{"compound": "RbAgO", "space_group": "I4/mmm", "system": "started as I-4m2", "measured": "volume = 23.74 Å³/atom (diffraction)", "method": "GGA-PBEsol", "atomic volume [Å3/atom]": 23.9}
{"compound": "layered LiCoO2", "space_group": "R-3m, no. 166", "measured": "volume = 8.04 Å³/atom (298 K, diffraction)", "method": "optB88-vdW", "atomic volume [Å3/atom]": 8.2}
{"compound": "AuSb2", "space_group": "Fm-3m", "measured": "volume = 24.57 Å³/atom (diffraction)", "method": "PBE+D3(BJ)", "atomic volume [Å3/atom]": 26.0}
{"compound": "In4AlP2Sb3", "space_group": "Imm2, no. 44", "system": "biaxially strained by +1% in the (001) plane", "method": "LDA", "atomic volume [Å3/atom]": 29.3}
{"compound": "nitratine (NaNO3)", "space_group": "R-3c", "system": "-1% uniaxial strain along [11-20]", "measured": "unstrained NaNO3 (R-3c): volume = 12.48 Å³/atom (293 K, diffraction)", "method": "GGA-PBE", "atomic volume [Å3/atom]": 13.1}
{"compound": "Pb5C4Ge", "space_group": "P3m1, no. 156", "method": "r2SCAN+rVV10", "atomic volume [Å3/atom]": 20.7}
{"compound": "RuNiCu", "space_group": "P3m1, no. 156", "method": "PET-OMat-S (machine-learned potential)", "atomic volume [Å3/atom]": 12.3}
{"compound": "InVP2Br2", "space_group": "P-6m2, no. 187", "method": "LDA", "atomic volume [Å3/atom]": 21.8}
{"compound": "Ge3N2O3", "space_group": "Cmc21, no. 36", "method": "MACE-MPA-0 (machine-learned potential)", "atomic volume [Å3/atom]": 11.3}
{"compound": "ScInO3", "space_group": "R3c, no. 161", "method": "GGA-PBEsol", "atomic volume [Å3/atom]": 12.2}
{"compound": "Pb3HgS4", "space_group": "R-3m, no. 166", "method": "GGA-PBE", "atomic volume [Å3/atom]": 25.6}
{"compound": "B1 HfN", "system": "biaxially strained by +1.5% in the (001) plane", "measured": "unstrained HfN (Fm-3m): volume = 11.53 Å³/atom (diffraction)", "method": "GGA-PBE", "atomic volume [Å3/atom]": 12.0}
{"compound": "cubic Ba2BiTaO6", "method": "MACE-MPA-0+D3(BJ) (machine-learned potential)", "atomic volume [Å3/atom]": 16.2}
{"compound": "MgLiP", "space_group": "Pnma", "method": "MACE-MPA-0 (machine-learned potential)", "atomic volume [Å3/atom]": 16.1}
{"compound": "TaSi5C6", "space_group": "P3m1, no. 156", "method": "r²SCAN", "atomic volume [Å3/atom]": 11.0}
{"compound": "8H-ZnS", "space_group": "P63mc, no. 186", "system": "biaxially strained by +1.6% in the (0001) plane", "measured": "unstrained ZnS (8-layer polytype, P63mc): volume = 19.71 Å³/atom (diffraction)", "method": "GGA-PBE", "atomic volume [Å3/atom]": 20.6}
{"compound": "defect chalcopyrite ZnGa2S4", "space_group": "I-4, no. 82", "system": "biaxially strained by -1% in the (001) plane", "method": "PET-OMAD-S+D3(BJ) (machine-learned potential)", "atomic volume [Å3/atom]": 19.4}
{"compound": "BN", "space_group": "Fmm2, no. 42", "system": "+2.4% uniaxial deformation along [100]", "measured": "unstrained BN (F-43m): volume = 5.91 Å³/atom (diffraction)", "method": "r2SCAN+rVV10", "atomic volume [Å3/atom]": 9.0}
{"compound": "Y2Sc2InN5", "space_group": "R3m", "system": "-1.5% uniaxial strain along [0001]", "method": "PET-OMAD-S (machine-learned potential)", "atomic volume [Å3/atom]": 12.5}
{"compound": "SrSnSe2", "space_group": "R-3m", "method": "PET-MAD-S 1.6 (machine-learned potential)", "atomic volume [Å3/atom]": 29.4}
{"compound": "Sr6SiGeO2", "space_group": "Imm2, no. 44", "method": "MACE-MPA-0 (machine-learned potential)", "atomic volume [Å3/atom]": 25.7}
{"compound": "BaSrTi2O6", "space_group": "Cm, no. 8", "system": "-1% uniaxial deformation along [010]", "method": "GGA-PBEsol", "atomic volume [Å3/atom]": 12.3}
{"compound": "HfPtSi2", "space_group": "Pmn21, no. 31", "method": "GGA-PBEsol", "atomic volume [Å3/atom]": 15.2}
{"compound": "MoW3S8", "space_group": "R3m, no. 160", "system": "biaxially strained by -2.25% in the (0001) plane", "method": "LDA", "atomic volume [Å3/atom]": 16.3}
{"compound": "HfTiO4", "space_group": "Pmn21, no. 31", "system": "biaxially strained by +2.25% in the (001) plane", "method": "PET-OMAD-S (machine-learned potential)", "atomic volume [Å3/atom]": 18.6}
{"compound": "WNi2Si3", "space_group": "Pmc21, no. 26", "method": "GGA-PBE", "atomic volume [Å3/atom]": 13.1}
{"compound": "Ga2AlPAs2", "space_group": "Imm2, no. 44", "system": "+2.4% uniaxial deformation along [001]", "method": "LDA", "atomic volume [Å3/atom]": 21.7}
{"compound": "MnGeO3", "space_group": "R3c, no. 161", "system": "at p = 2.5 GPa", "measured": "MnGeO3 (Pbca) at ambient pressure: volume = 12.07 Å³/atom (diffraction)", "method": "PET-OMat-S (machine-learned potential)", "remark": "not the ground state", "atomic volume [Å3/atom]": 10.2}
{"compound": "CdZnO2", "space_group": "P-4m2, no. 115", "method": "r²SCAN", "atomic volume [Å3/atom]": 13.9}
{"compound": "SnGeSi2Te8", "space_group": "P3, no. 143", "method": "MACE-MPA-0 (machine-learned potential)", "atomic volume [Å3/atom]": 50.5}
{"compound": "As4S4TeSe", "space_group": "Imm2, no. 44", "system": "+1.5% uniaxial deformation along [100]", "method": "LDA", "remark": "doubtful: it relaxed to a cell whose proportions differ from the given one's by over 8%", "atomic volume [Å3/atom]": 23.8}
{"compound": "HfZr2Ni3Al3", "space_group": "Amm2, no. 38", "system": "biaxially strained by +1.5% in the (001) plane", "method": "GGA-PBE", "atomic volume [Å3/atom]": 16.2}